Simulation summary

crystal  symmetry  measured  functional  remark  net magnetic moment μ [μ_B/atom]
PbO-type iron telluride  -  -  RPBE  in its own antiferromagnetic order  0.00
CoLaGe₃  I4mm  -  rVV10  -  0.00
B19 TiPt  Pmma  -  DFT-PBEsol  -  0.00
L12 Rh₃Hf  -  -  vdW-DF2  -  0.00
hexagonal vanadium diboride  -  -  LAK  -  0.00
hexagonal vanadium disilicide  -  -  r2SCAN-L  -  0.00
GaGd₄SbS₉  Aea2  -  r2SCAN+D3  in its own antiferromagnetic order  0.00
monoclinic copper(II) fluoride  -  -  AM05  in its own antiferromagnetic order  0.00
CsTi3Bi5  P6/mmm  -  DFT (LDA)  -  0.00
palladosilicide (palladium silicide)  -  -  DFT-HSE06  -  0.07
A15 niobium-germanium  -  -  AM05  -  0.00
KFeO₂ (potassium ferrite)  Pbca  -  LAK  in its own antiferromagnetic order  0.00
Co2TiGa  Fm-3m  saturation moment per atom = 0.188 μB (at 4.2 or 5 K)  vdW-DF2  -  0.25
MnWO4  P2/c  -  r2SCAN+D4  in its own antiferromagnetic order  0.00
SnVRh₂  I4/mmm  -  DFT-r2SCAN  -  0.47
MgCu2-type Al₂Gd  -  saturation moment per atom = 2.37 μB (printed per Gd atom)  optB86b-vdW  -  2.45
spinel cobalt chromite  Fd3̄m  saturation moment per atom = 0.0257 μB (spinel)  PBE0  -  0.43
L10 platinum manganese  -  -  BEEF-vdW  in its own antiferromagnetic order  0.00
BaDy2CuO5  Pnma  -  revPBE  in its own antiferromagnetic order; 4f moments left out  0.00
BiMnO₃ (bismuth manganite)  C2/c  saturation moment per atom = 0.72 μB (monoclinic distorted perovskite, ceramic, 5 K, magnetometry)  revPBE  -  0.80
EuK₂SiSe₅  P2₁/c  -  DFT-HSE06  -  0.78
La₃Si₂  P4/mbm  -  DFT-r2SCAN  -  0.15
Pb₂V₃O₁₈Se₅  Pnma  -  revPBE  it relaxed far from the starting structure; in its own antiferromagnetic order  0.00
Co₂B (dicobalt boride)  I4/mcm  saturation moment per atom = 0.507 μB (Al2Cu type, bulk magnetic measurements)  B3LYP  -  0.96